[DFT (PBEsol)] Ni2TlS2, thin (101)-oriented layer, ~7 Å thick, outermost S replaced by O: average nearest-neighbor distance = 2.122 Å, vertical height h between the lowest and highest atoms = 5.693 Å, distance from a substituted site to the nearest host atom in the film = 1.874 Å
[HSEsol] Sb2STe2, neutral Sb vacancy (6-fold site) in a sheet, 35-atom cell (remark: doubtful: the k-mesh, or the interpolation on it, may be too coarse): calculated largest spacing between adjacent energy levels near the Fermi level = 0.796 eV, calculated energy separation between the highest filled and lowest empty states = 0.428 eV, total spin moment per cell = 3 μ_B, largest on-site spin moment = 0.364 μ_B
[SevenNet-0 (machine-learned potential)] Ta3Nb2CrN6 [P3]: average volume per atom = 11.4 A^3/atom
[DFT (PBEsol)] indium monobismuthide (InBi) [P4/nmm], (001) surface plane, 19.6 Å thick film: average nearest-neighbor distance = 3.068 Å, separation of the film's two opposite outermost atomic planes = 18.32 Å, minimum nearest-neighbour distance = 3.023 Å
[HSE06@PBE] SnSSe [C2/m], 2D form, 1L nanosheet: calculated E_gap = 1.50 eV; vs experimental value: SnSSe (alloy, P-3m1): band gap 1.59 eV (nanostructure, diffuse reflectance)
[DFT (PBE)] SnSi2Ge3 [P3m1]: unit cell dimension a = 4.105 Å, c-axis length = 10.09 Å, mass per unit volume = 4.429 g/cm3, average nearest-neighbor distance = 2.464 Å, d_min (non-H atoms only) = 2.416 Å
[DFT (PBEsol)] luzonite-type In0.25Ga0.75As (remark: doubtful: the gap is so narrow that the bands may be crossed or inverted): calculated E_gap = 0.08 eV; vs experimental value: In0.25Ga0.75As (alloy, F-43m): band gap 1.18 eV (film, strained on GaAs, optical measurement)
[PW91] D019 Fe3Ge [P63/mmc], (0001) surface plane, 8.3 Å thick film (remark: doubtful: it includes the strain energy of another functional's geometry): surface energy γ = 1.49 J/m2
[DFT (PBE)] BaBiO2Cl [Cmcm], (100) surface plane, 8.7 Å thick film: EA = 3.09 eV
[WC] ordered Sn0.25Ge0.125Si0.625 [R3m], neutral Va_Sn defect (site 1 of 2), vs. pure elements, 32 atoms/cell (remark: doubtful: it includes the strain energy of another functional's geometry): formation energy = 1.37 eV
[DFT-LDA] RuNi2Si3 [P-4m2] (remark: doubtful): c-axis length = 5.740 Å
[PBE+D3(BJ)] BiSbSe2Te [C2/m]: unit cell dimension a = 19.35 Å, b lattice parameter = 4.161 Å, c-axis length = 7.223 Å, mass per unit volume = 7.093 g/cm3, average nearest-neighbor distance = 2.883 Å, β (conventional cell) = 97.08 °
[SevenNet-0 (machine-learned potential)] GeSiCSn [R3m], (11-20) surface plane, 7.5 Å thick film: surface energy γ = 0.69 J/m2
[MACE-MPA-0+D3(BJ) (machine-learned potential)] ordered InSe0.5S0.5 [P3m1], 2D form, 1L nanosheet: cleaving energy = 0.29 J/m2
[rVV10] tin(II) oxide (SnO) [Pmn21], 2D form, 3-layer slab: VBM depth below vacuum = 5.14 eV; vs experimental value: SnO (P4/nmm): ionisation energy 4.65 eV (film, p-type, measured in air, photoelectron spectroscopy in air)
[vdW-DF] In2CS [R3m], Hg substituting for In (3-fold site), 7.14% Hg (remark: doubtful): total spin moment per cell = 0.000 μ_B, largest on-site spin moment = 0.000 μ_B
[PBE+D3(BJ)] PbZnSSe [P3m1]: ΔEf = -0.49 eV/atom
[DFT-LDA] cadmium monoxide (CdO) [F-43m], (110) surface plane, 7.1 Å thick film: VBM depth below vacuum = 6.07 eV
[DFT (PBE)] beta-Ge3N4 [P63/m], neutral N vacancy (site 2 of 2), 28-atom cell (remark: doubtful): total spin moment per cell = 0.388 μ_B, largest on-site spin moment = 0.044 μ_B
[PBE+D3] BiSbTe3 [P2/m], 2D form, 1L nanosheet: VBM depth below vacuum = 4.41 eV
[r2SCAN meta-GGA] wulfenite (lead molybdenum oxide), (001) surface plane, 12.0 Å thick film: VBM depth below vacuum = 7.30 eV
[DFT-LDA] HfPtSe3Te [Pm], I_Se defect (site 1 of 3), doped with 16.7% iodine: DOS near EF (about ±0.4 eV) = 0.430 states/eV per atom
[DFT (PBEsol)] Ag2NiSn [P4/nmm]: DOS near EF (about ±0.2 eV) = 0.454 states/eV per atom, shear modulus (VRH average) = 30.98 GPa, Young's modulus (Voigt–Reuss–Hill average) = 85.56 GPa, C11 = 165.7 GPa, C12 = 87.81 GPa, C13 = 110.0 GPa
[DFT (PBE)] SrAuSi3 [I4mm], (100) surface, 8.9 Å film: work function φ = 3.74 eV